{"formula": "WSeTe", "case": "sheet, bilayer, one layer rotated by 180°, Te directly above W", "xc": "PBEsol", "computed band gap E_g [eV]": 0.85}
{"formula": "tetragonal cesium mercury lead fluoride (Cs₂HgPbF₆)", "sg": "P4/mmm", "case": "1/1 superlattice", "xc": "GW (G₀W₀@PBE)", "computed band gap E_g [eV]": 2.89}
{"formula": "tetragonal Ti₂Pt₂SiGe", "sg": "P4̄m2", "case": "1/1 superlattice", "xc": "PBE", "computed band gap E_g [eV]": 0.89}
{"formula": "Ga₂TeSe", "case": "sheet, bilayer, one layer rotated by 180°, Se directly above Ga", "xc": "HSE06@PBE", "computed band gap E_g [eV]": 1.60}
{"formula": "CsRbCa2Y2Te6", "sg": "Amm2", "case": "1 + 1 superlattice", "xc": "r2SCANh", "computed band gap E_g [eV]": 2.34}
{"formula": "SbAsSSeI2", "sg": "Pm", "case": "1 + 1 superlattice", "xc": "optB88-vdW", "computed band gap E_g [eV]": 1.19}
{"formula": "ZrSSe", "case": "sheet, bilayer, one layer rotated by 180°, S directly above Se", "xc": "LDA", "computed band gap E_g [eV]": 0.32}
{"formula": "orthorhombic molybdenum tetraboride (MoB₄)", "sg": "Immm", "xc": "PBEsol", "computed band gap E_g [eV]": 0.00}
{"formula": "trigonal In₆As₄SbP", "sg": "P3m1", "case": "1/1 superlattice", "xc": "PBE0", "computed band gap E_g [eV]": 0.51}
{"formula": "SnSb₂Te₄", "case": "sheet", "xc": "LDA", "computed band gap E_g [eV]": 0.61}
{"formula": "hafnium(IV) selenide (HfSe₂)", "case": "sheet, 2L, θ = 180°, Se atop Se", "xc": "HSE06+D3(BJ)-ATM", "computed band gap E_g [eV]": 1.04}
{"formula": "orthorhombic Ge₂SSe", "sg": "Pmc2₁", "xc": "GW (G₀W₀@PBE)", "computed band gap E_g [eV]": 1.49, "expt.": "Ge2SSe (alloy, Pnma): band gap 1.38 eV (polarised absorption and photoreflectance)"}
{"formula": "Al2AsP", "sg": "R3m", "xc": "RPBE", "computed band gap E_g [eV]": 1.41}
{"formula": "diamond cubic elemental silicon", "sg": "Fd3̄m", "xc": "PBEsol0", "computed band gap E_g [eV]": 1.92, "expt.": "band gap 1.11 eV (diamond, 298 K)"}
{"formula": "hexagonal-diamond Ge", "sg": "P63/mmc", "xc": "PBE", "computed band gap E_g [eV]": 0.00}
{"formula": "trigonal gold nickel palladium germanide (AuNiPdGe)", "sg": "P3m1", "xc": "WC", "computed band gap E_g [eV]": 0.00}
{"formula": "orthorhombic manganese monophosphide (MnP)", "sg": "Pnma", "xc": "r²SCAN", "computed band gap E_g [eV]": 0.00, "expt.": "band gap 0 eV (a metal, no gap)"}
{"formula": "cubic hafnium dioxide", "xc": "revPBE", "computed band gap E_g [eV]": 3.89, "expt.": "HfO2 (phase not stated): band gap 5.68 eV"}
{"formula": "germanium monoselenide (GeSe)", "case": "sheet, 2L, θ = 180°, Ge atop Ge", "xc": "HSE06@PBE", "computed band gap E_g [eV]": 1.56}
{"formula": "trigonal SnGeS₂Se₂", "sg": "P3m1", "case": "2/2 superlattice", "xc": "PBE+D3(BJ)", "computed band gap E_g [eV]": 0.15}
{"formula": "Bi2Te3", "case": "sheet, two layers, turned 180°, Te over Bi", "xc": "HSE06@PBE", "computed band gap E_g [eV]": 0.93}
{"formula": "WSTe", "case": "sheet", "xc": "HSE06", "computed band gap E_g [eV]": 1.86}
{"formula": "HfSTe", "case": "sheet, parallel-stacked bilayer, Te on top of Hf", "xc": "optB86b-vdW", "computed band gap E_g [eV]": 0.00}
{"formula": "Cu", "sg": "Fm-3m", "xc": "PBEsol", "computed band gap E_g [eV]": 0.00, "expt.": "band gap 0 eV (a metal, no gap)"}
{"formula": "hexagonal tungsten molybdenum selenide (WMoSe₄)", "sg": "P6̄m2", "xc": "LDA", "computed band gap E_g [eV]": 0.76, "expt.": "Mo0.5W0.5Se2 (monolayer, P63/mmc): optical gap 1.57 eV (monolayer, 300 K, photoluminescence)"}
{"formula": "monoclinic zirconium tantalum niobium nitride (Zr₂TaNbN₄)", "sg": "Cm", "case": "1/1 superlattice", "xc": "WC", "computed band gap E_g [eV]": 0.00}